First-principles data

With HSEsol, we obtain for Pb3SnTi2O9 in P1 a calculated max. energy gap near EF of 3.555 eV and a calculated electronic gap between occupied and empty levels of 3.555 eV.

Calculations on hexagonal trisodium antimonide in P63/mmc with HSE06@PBE yield a calculated max. energy gap near EF of 1.018 eV and a calculated electronic gap between occupied and empty levels of 1.018 eV. Measurements on it find a band gap of 1.1 eV (hexagonal, Na3As type, n-type).

With HSEsol, we obtain for a P dopant on an O site (P_O) (2-fold site) in K2Pb2Si2O7 in P-3 (substituted fraction x = 1/14) (remark: doubtful) a calculated max. energy gap near EF of 1.545 eV, a total magnetization of the cell of 0.333 μ_B and a maximum site-projected spin moment of 0.122 μ_B.

With DFT-r2SCAN, we obtain for sodium iodide in Fm-3m a calculated max. energy gap near EF of 4.535 eV and a calculated electronic gap between occupied and empty levels of 4.535 eV. When it is measured, the band gap is 5.9 eV (300 K, Tl-activated scintillator).

With DFT-PBEsol, we obtain for sodium yttrium sulfide in R-3m a calculated max. energy gap near EF of 2.142 eV and a calculated electronic gap between occupied and empty levels of 2.142 eV. When NaYS2 (R-3m) is measured, the band gap is 4.01 eV (doped, band edge in photoluminescence excitation).

Calculations on cesium monoxide in R-3m with PBE+D3 yield a calculated max. energy gap near EF of 0.506 eV and a calculated electronic gap between occupied and empty levels of 0.506 eV. Experiment gives it a band gap of 2.0 eV (approximate).

Calculations on ordered Hf0.25Zr0.75O2 in Pmm2 with HSE06@PBE yield a calculated max. energy gap near EF of 6.156 eV and a calculated electronic gap between occupied and empty levels of 6.156 eV.

Calculations on demicheleite-(Cl) (bismuth sulfide chloride) with DFT-r2SCAN yield a calculated max. energy gap near EF of 2.087 eV and a calculated electronic gap between occupied and empty levels of 2.087 eV. When it is measured, the band gap is 1.9 eV (powder).

With r2SCANh, we obtain for Li2TiO3 in Immm a calculated max. energy gap near EF of 3.377 eV and a calculated electronic gap between occupied and empty levels of 3.377 eV.

Calculations on a neutral native Li interstitial (Li_i) in NaLiNb2O6 in R3 (40-atom supercell) with DFT-PBEsol yield a calculated max. energy gap near EF of 3.604 eV and a calculated electronic gap between occupied and empty levels of 0.102 eV.

Calculations on a neutral O vacancy (V_O) in zinc gallium oxide spinel (28-atom supercell) with revPBE+D3 yield a calculated max. energy gap near EF of 1.379 eV and a calculated electronic gap between occupied and empty levels of 1.379 eV.

With DFT-HSE06, we obtain for a Zn dopant on a Ga site (Zn_Ga) (site 2 of 2) in In2Ga2SSe3 in P3m1 (substituted fraction x = 1/8) (remark: doubtful) a calculated max. energy gap near EF of 0.939 eV, a total magnetization of the cell of 0.500 μ_B and a maximum site-projected spin moment of 0.045 μ_B.

Calculations on a neutral Sr vacancy (V_Sr) in strontium titanium oxide in Amm2 (30-atom supercell) with r2SCANh (remark: doubtful: the moment doesn't fit the electron count, so bands are partly filled on this k-mesh) yield a calculated max. energy gap near EF of 2.694 eV, a calculated electronic gap between occupied and empty levels of 0.000 eV, a total magnetization of the cell of 0.999 μ_B and a maximum site-projected spin moment of 0.141 μ_B. Experimentally, SrTiO3 (perovskite) has a band gap of 3.2 eV (n-type anode, band-gap light photon energy).

With r2SCAN+D3(BJ), we obtain for a neutral F vacancy (V_F) (next to 1 Sn) in t-barium tin tetrafluoride (24-atom supercell) (remark: doubtful: the run may have ended in a false, metastable or unconverged electronic or spin state) a calculated max. energy gap near EF of 2.991 eV and a calculated electronic gap between occupied and empty levels of 0.000 eV.

With DFT-PBE, we obtain for ordered Sn0.5Si0.5C in P3m1 a calculated max. energy gap near EF of 1.262 eV and a calculated electronic gap between occupied and empty levels of 1.262 eV.

Calculations on ordered MgS0.375Se0.625 in R3m with DFT-HSE06 yield a calculated max. energy gap near EF of 3.688 eV and a calculated electronic gap between occupied and empty levels of 3.688 eV.

Calculations on a neutral Si-on-C antisite in Si2CO6 in C2 (36-atom cell) with DFT-PBE yield a calculated max. energy gap near EF of 6.043 eV and a calculated electronic gap between occupied and empty levels of 6.043 eV.

Calculations on Si2N2O in Cmc21 with PBE0@PBE yield a calculated max. energy gap near EF of 7.257 eV and a calculated electronic gap between occupied and empty levels of 7.257 eV.

Calculations on SiGe in P63mc with DFT-HSE06 yield a calculated max. energy gap near EF of 1.000 eV and a calculated electronic gap between occupied and empty levels of 1.000 eV. When Si0.5Ge0.5 (alloy, amorphous) is measured, the optical gap is 1.43 eV (film, hydrogenated a-Si,Ge:H, about 50 at.% Ge, magnetron sputtered, Tauc plot).

Calculations on a neutral B antisite on the Al site (B_Al) (site 2 of 3) in Al3B5N8 in Cm (32-atom supercell) with DFT-HSE06 yield a calculated max. energy gap near EF of 4.193 eV and a calculated electronic gap between occupied and empty levels of 4.193 eV.

Calculations on a vanadium dopant on a Zr site in HfZrSiGeO8 in I-4 (substituted fraction x = 1/4) with DFT-PBE yield a calculated max. energy gap near EF of 0.845 eV and a calculated electronic gap between occupied and empty levels of 0.845 eV.

Calculations on delafossite LaCuO2 in R-3m with PBEsol+D3(BJ) yield a calculated max. energy gap near EF of 2.408 eV and a calculated electronic gap between occupied and empty levels of 2.408 eV.

Calculations on a neutral Nb antisite on the Cu site (Nb_Cu) in sulvanite-type copper niobium sulfide (32-atom supercell) with DFT-PBE (remark: doubtful) yield a calculated max. energy gap near EF of 0.302 eV.

With PBE0@PBE, we obtain for Ga2AlP2As in P3m1 a calculated max. energy gap near EF of 2.798 eV and a calculated electronic gap between occupied and empty levels of 2.798 eV.

With SCAN, we obtain for InGaPAs in R3m a calculated max. energy gap near EF of 0.209 eV and a calculated electronic gap between occupied and empty levels of 0.209 eV.

Calculations on a neutral P vacancy (V_P) (next to 1 Al and 3 Ga) in InGaAlP3 in P3m1 (24-atom supercell) with HSEsol yield a calculated max. energy gap near EF of 0.283 eV and a calculated electronic gap between occupied and empty levels of 0.000 eV.

With DFT-HSE06, we obtain for a Ga dopant on an In site (Ga_In) (site 2 of 5) in ordered InP0.2As0.8 in Cm (substituted fraction x = 1/15) a calculated max. energy gap near EF of 0.617 eV and a calculated electronic gap between occupied and empty levels of 0.617 eV.

Calculations on a Cd dopant on an Ag site (Cd_Ag) in silver aluminum diselenide in I212121 (-1.5% (100) epitaxial strain, dopant fraction 1/8) with DFT-PBE yield a calculated max. energy gap near EF of 0.974 eV and a calculated electronic gap between occupied and empty levels of 0.000 eV. In experiments on undoped AgAlSe2 (chalcopyrite, I-42d), the band gap is 2.55 eV.

With DFT-HSE06, we obtain for Ge4S2SeTe in Pm a calculated max. energy gap near EF of 1.121 eV and a calculated electronic gap between occupied and empty levels of 1.121 eV.

With HSE06@PBE, we obtain for a neutral native Be interstitial (Be_i) in beryllium selenide in P63mc (36-atom supercell at -3% (0001) epitaxial strain) a calculated max. energy gap near EF of 2.248 eV and a calculated electronic gap between occupied and empty levels of 2.248 eV. Experimentally, undoped BeSe (F-43m) has a band gap of 4.0 eV.

With DFT (LDA), we obtain for a neutral N vacancy (V_N) (site 5 of 6) in InGa3Al2N6 in Cm (36-atom supercell) a calculated max. energy gap near EF of 1.893 eV and a calculated electronic gap between occupied and empty levels of 0.000 eV.

With DFT-PBE, we obtain for a neutral Li vacancy (V_Li) in α-lithium metaaluminate (64-atom supercell) a calculated max. energy gap near EF of 6.446 eV and a calculated electronic gap between occupied and empty levels of 0.000 eV.